First-principles data

## Hf5AlRh4 [P4/mmm, #123]
r²SCAN-L results
DOS within ~0.2 eV of E_F: 0.797 states/eV per atom

## In2SnF6 [C2/m]
WC results
atomic volume: 18 Å3/atom

## Cu6SiGe [Pmm2, #25], -3% uniaxial strain parallel to [100]
GGA-PBEsol results
atomic volume: 12 Å3/atom

## In2GaAs3 [C2/m, #12], biaxial ε_∥ = -2%, (001) plane
r²SCAN results
atomic volume: 22 Å3/atom

## TeSO4 [C2/c], at 8 GPa
r²SCAN+D3(BJ) results
atomic volume: 14 Å3/atom

## Fe3Co4Si [P4/mmm, #123]
PET-OMat-S (machine-learned potential) results
K_0: 158 GPa

## Ba2HfOS3 [Immm, #71], biaxial ε_∥ = -1%, (001) plane
r²SCAN results
strain energy: 3.371 meV atom⁻¹
mean in-plane stress (negative in compression): -2.155 GPa

## MgAgGaSe3 [Cm, #8]
mBEEF results
atomic volume: 26 Å3/atom

## In5Al2N3Sb4 [R3m, #160]
PET-OMAD-S (machine-learned potential) results
remark: without LO-TO splitting
top zone-centre optical mode: 530 cm⁻¹

## Ca3Au2AgTl3 [P-62m, #189], under biaxial strain of +3% in the (0001) plane, other dimensions fixed
MACE-MPA-0 (machine-learned potential) results
strain energy: 12.30 meV atom⁻¹
mean in-plane stress (negative in compression): 2.397 GPa

## Co8BC3 [C2/m], spins ferromagnetic
GGA-PBEsol results
lattice parameter a: 8.460 angstrom
cell parameter along the b axis: 5.746 angstrom
c: 6.049 angstrom
density: 8.081 g/cm³
mean distance to the closest neighbouring atom: 1.878 angstrom
β angle of the conventional unit cell: 133.6 °

## Hf2ZrVN4 [Pmmm, #47]
r²SCAN results
magnetic moment: 0.3 μB/atom

## V2Ir5Mn [Amm2]
PET-OMat-S (machine-learned potential) results
Voigt–Reuss–Hill shear modulus: 152.9 GPa
Hill-averaged Young's modulus: 380.9 GPa
polycrystalline Poisson's ratio ν (Hill average): 0.245
speed of sound (longitudinal, polycrystalline): 5.168 km/s
transverse sound velocity v_t of the polycrystalline aggregate: 3.001 km/s
Debye temperature Θ_D from the average sound velocity: 414.7 K

## Ga5Al3As8 [R3m, #160]
PET-OMAD-S (machine-learned potential) results
formation energy per atom: -0.4 eV per atom

## Y2Co2In [P4/mbm]
PET-OMat-S (machine-learned potential) results
formation energy per atom: -0.3 eV per atom

## Ba2In2P2O [I4/mmm]
GGA-PBEsol results
computed energy band gap: 0.0 eV

## Mg5BeNiS8 [Immm]
HSE results
atomic volume: 17 Å3/atom

## CuAuLi8 [I4_1/a, #88], biaxial ε_∥ = -0.5%, (001) plane
r²SCAN+SOC results
atomic volume: 16 Å3/atom

## Al7Sb5As2 [R3m, #160], under biaxial strain of +2% in the (0001) plane, other dimensions fixed
GGA-PBEsol results
computed minimum direct energy gap: 0.376 eV

## Pb3Zn3S2Se4 [Cm, #8]
SevenNet-l3i5 (machine-learned potential) results
atomic volume: 29 Å3/atom

## ZrTaGaC [P63mc]
r²SCAN results
DOS within ~0.4 eV of E_F: 0.304 states/eV per atom

## NiAuAl4 [P3m1, #156]
EAM (force field) results
remark: doubtful: it relaxed to a cell whose proportions differ from the given one's by over 8%; without LO-TO splitting
top zone-centre optical mode: 284 cm⁻¹

## LiAgCu4Ga2S8 [Amm2], +2% biaxial strain in the (010) plane
PET-OMAD-S (machine-learned potential) results
atomic volume: 19 Å3/atom

## CaCuOS [P6_3mc, #186]
GGA-PBEsol results
K_0: 79 GPa

## Pb3HgS4 [P4/mmm]
PET-MAD-S 1.6 (machine-learned potential) results
K_0: 58 GPa

## C16H16N2Se4 [P-1]
HSE06+D3(BJ) results
computed minimum direct energy gap: 2.179 eV

## HfNb2CrC4 [C2/m, #12]
MACE-MPA-0 (machine-learned potential) results
atomic volume: 11 Å3/atom

## ScHfCoZn [P4mm]
GGA-PBEsol results
atomic volume: 16 Å3/atom

## Mo5CrN6 [C2/m]
DFT-LDA results
magnetic moment: 0.3 μB/atom

## CrInF6 [R-3, #148]
GGA-PBEsol results
magnetic moment: 0.4 μB/atom

## ScAl4N5 [Immm, #71], biaxial ε_∥ = -2.4%, (001) plane
HSE results
computed minimum direct energy gap: 2.990 eV
median optical transition energy: 10.34 eV
experimental value: Al0.8Sc0.2N (alloy, P63mc): band gap 5.0 eV (film, absorption edge from spectroscopic ellipsometry)

## InPS2Se2 [P1, #1]
GGA-PBEsol results
softest optical mode frequency at q = 0 (negative if unstable): 60.21 cm⁻¹
mean high-frequency relative permittivity: 7.000
directionally averaged long-wavelength refractive index: 2.646